DFT results

We ran DFT (r2SCAN) on orthorhombic potassium metatitanate (K2TiO3) (Cmcm, No. 63) and found that its atomic volume is 16 Å3/atom.
We ran r2SCAN+D4 on monoclinic BiBr5Si (P21/m, No. 11) and found that its net magnetic moment μ is 0.0 μ_B/atom.
We ran DFT (r2SCAN) on orthorhombic Sb3SnTi2 (Fmm2, No. 42) and found that its flat-surface absorptance averaged over the solar spectrum is 44 %, its plasmonic quality factor −ε_1/ε_2 at 633 nm is 0.00, its optical reflectance for 633 nm light is 54 % and its visible light transmittance of a film 10 nm thick is 17 %.
When monoclinic Br3ClS (Pc, No. 7) is calculated with r2SCAN+rVV10, the net magnetic moment μ is 0.0 μ_B/atom.
When tetragonal Ge8Rh3Ru3 (I-4, No. 82) is calculated with DFT (r2SCAN), the mass density is 8.96 g/cm3, the ΔE vs. competing phases is 36 meV atom⁻¹, the crystal binding energy relative to isolated atoms is 5.11 eV/atom and the density of states at the Fermi energy is 0.45 per eV per atom.
When trigonal titanium dioxide (TiO2) (P-31m, No. 162) is calculated with hybrid DFT (HSE06), the calculated direct band gap is 3.52 eV. In experiments on TiO2 (anatase, I41/amd), the smallest direct gap is 3.98 eV (experiment quoted from earlier work).
When monoclinic calcium tungstate (CaWO4) (P2/c, No. 13) is calculated with DFT (r2SCAN), the maximum phonon frequency ω_max at the Gamma point (no NAC) is 911 cm-1, the dominant Raman peak position (700–1400 cm⁻¹ window) is 911 cm-1, the absolute Raman efficiency of the dominant line in the 700–1400 cm⁻¹ window is 372.7 10⁻⁹ per cm and steradian, the total Raman dS/dΩ (non-LO modes, 700–1400 cm⁻¹) is 469.8 10⁻⁹ per cm and steradian and the fraction of the full spectrum's integrated Raman intensity due to the strongest line from 700 to 1400 cm⁻¹ is 32 %. When CaWO4 (I41/a) is measured, the highest zone-centre phonon is 910 cm⁻¹ (spontaneous Raman).
When D022 InPd3 is calculated with DFT (r2SCAN), the mass density is 11.27 g/cm3, the ΔE vs. competing phases is 6 meV atom⁻¹, the crystal binding energy relative to isolated atoms is 4.17 eV/atom and the density of states at the Fermi energy is 0.34 per eV per atom.
We ran hybrid DFT (HSE06) on orthorhombic BaBr3Li (Cmcm, No. 63) and found that its calculated direct band gap is 5.45 eV.
When trigonal boron oxide (B2O3) (P32, No. 145) is calculated with DFT (r2SCAN), the mass density is 3.15 g/cm3, the ΔE vs. competing phases is 31 meV atom⁻¹ and the crystal binding energy relative to isolated atoms is 6.69 eV/atom. Experiment gives B2O3 (amorphous) a density of 1.8 g/cm³ (ambient conditions). Experiment gives B2O3 (phase not stated) a cohesive energy of 3145.7 kJ/mol (298 K, enthalpy of atomisation at 298.15 K).
We ran r2SCAN+rVV10 on orthorhombic N2ThZn (Cmc21, No. 36) and found that its mass density is 8.23 g/cm3, its ΔE vs. competing phases is 15 meV atom⁻¹ and its crystal binding energy relative to isolated atoms is 5.55 eV/atom.
When rhombohedral AsS2Tl (R-3, No. 148) is calculated with HSE06 with spin-orbit coupling, the minimum direct gap minus fundamental gap from HSE06 with spin-orbit coupling is 0.04 eV and the HSE06 band gap reduction due to spin-orbit coupling is 0.09 eV.
We ran r2SCAN+D4 on orthorhombic ClGeN (Pmmn, No. 59) and found that its mass density is 4.23 g/cm3 and its ΔE vs. competing phases is 264 meV atom⁻¹.
When YAu2Cl7 (P1) is calculated with hybrid DFT (HSE06), the calculated direct band gap is 1.91 eV.
We ran r2SCAN, for one domain at 0 K on orthorhombic AsMoNaO6 (Pca21, No. 29) and found that its unsigned longitudinal piezoelectric modulus d in the c direction is 0.5 pC/N.
When rhombohedral bismuth telluride is calculated with optB86b-vdW, the net magnetic moment μ is 0.0 μ_B/atom.